Computed values

According to r²SCAN, Mn$_4$PtCo$_3$ in Im$\bar{3}$m, cubic has a volume per atom of 12 Å³/atom. According to r²SCAN, TaTiGe2 in P2/m has a volume per atom of 16 Å³/atom. According to r²SCAN, RuNiSrGe$_2$ in I$\bar{4}$m2, tetragonal has a volume per atom of 19 Å³/atom. According to r²SCAN, Nb in Im$\bar{3}$m, cubic (-2% biaxial strain in the (001) plane) has a volume per atom of 18 Å³/atom. As measured, unstrained Nb (Im-3m) has a volume of 18.56 Å³/atom (diffraction). According to PET-MAD-S 1.6 (machine-learned potential), Bi$_2$Sc$_4$AsTe in Cmmm, orthorhombic has a volume per atom of 25 Å³/atom. At the HSE06 level, TiHfP in P4/nmm, tetragonal shows a volume per atom of 16 Å³/atom. At the LDA+U level, ordered Mg$_{0.5}$Zn$_{0.5}$S in I$\bar{4}$2d, tetragonal shows a volume per atom of 20 Å³/atom. At the WC level, rock-salt SrO in Fm$\bar{3}$m, cubic (+2.4% biaxial strain in the (110) plane) shows a volume per atom of 17 Å³/atom. In the lab, unstrained SrO (Fm-3m) shows a volume of 17.18 Å³/atom (diffraction). At the optB88-vdW level, SnAu in I4/mmm, tetragonal shows a volume per atom of 24 Å³/atom. In experiments on SnAu (P63/mmc), the volume is 22.35 Å³/atom (diffraction). At the r2SCAN+SOC level, FrKF2 in R-3m (-2.4% biaxial strain in the (0001) plane) shows a volume per atom of 23 Å³/atom. At the r²SCAN level, PdY$_2$N$_2$ in I4/mmm, tetragonal shows a volume per atom of 15 Å³/atom. At the HSE06 level, SrHg2Ga2 in I4/mmm shows a volume per atom of 24 Å³/atom. According to rVV10, ReNb2S2Se4 in P3m1 has a volume per atom of 21 Å³/atom. At the Stillinger-Weber (force field) level, ordered Cd$_{0.75}$Hg$_{0.25}$S$_{0.5}$Te$_{0.5}$ in P3m1, trigonal (+1% uniaxial strain along [0001]) shows a volume per atom of 29 Å³/atom. At the HSE06 level, rock-salt ZrN in Fm-3m shows a volume per atom of 12 Å³/atom. When it is measured, the volume is 11.99 Å³/atom (diffraction). According to PBEsol, PbCaTe$_2$ in R$\bar{3}$m, rhombohedral has a volume per atom of 33 Å³/atom. According to LDA, ordered Hg$_{0.25}$Cd$_{0.75}$O in Pmmm, orthorhombic (+3% uniaxial strain along [010]) has a volume per atom of 13 Å³/atom. At the HSE06 level, NiRhWV in Pmmm, orthorhombic shows a volume per atom of 13 Å³/atom. At the rev-vdW-DF2 level, ScGeS in P4/nmm, tetragonal shows a volume per atom of 18 Å³/atom. According to r²SCAN, InGa4AlSb6 in P3m1 has a volume per atom of 30 Å³/atom. According to r²SCAN, InHfSc$_2$C in P4/mmm, tetragonal (+0.5% uniaxial strain along [110]) has a volume per atom of 19 Å³/atom. At the r²SCAN level, Pt$_3$PdCa$_2$ in R$\bar{3}$m, rhombohedral shows a volume per atom of 19 Å³/atom. According to HSEsol, Pd$_3$NiRu$_4$P$_4$ in P$\bar{4}$3m, cubic has a volume per atom of 13 Å³/atom. At the r²SCAN level, Fe$_2$RuOsP$_8$ in C2/m, monoclinic (+1% uniaxial strain along [001]) shows a volume per atom of 14 Å³/atom. According to LDA, ordered PbS$_{0.2}$Se$_{0.6}$Te$_{0.2}$ in I4mm, tetragonal (-1.5% uniaxial strain along [001]) has a volume per atom of 28 Å³/atom. According to r²SCAN, LuYO$_3$ in Pnma, orthorhombic has a volume per atom of 13 Å³/atom. According to r²SCAN, Au3Tl2InO6 in C2/m has a volume per atom of 16 Å³/atom. At the LDA level, Ga$_4$BP$_5$ in R3m, rhombohedral shows a volume per atom of 18 Å³/atom. According to PBEsol, Zn$_2$Au$_2$Ba in I4/mmm, tetragonal has a volume per atom of 22 Å³/atom. According to PBEsol, Ga$_2$InPSb$_2$ in P3m1, trigonal (at 6 GPa) has a volume per atom of 25 Å³/atom. At the MACE-MPA-0+D3(BJ) (machine-learned potential) level, Al$_2$AuCuS$_4$ in I$\bar{4}$, tetragonal shows a volume per atom of 19 Å³/atom. At the Stillinger-Weber (force field) level, ordered HgS$_{0.2}$Se$_{0.2}$Te$_{0.6}$ in Cm, monoclinic shows a volume per atom of 31 Å³/atom.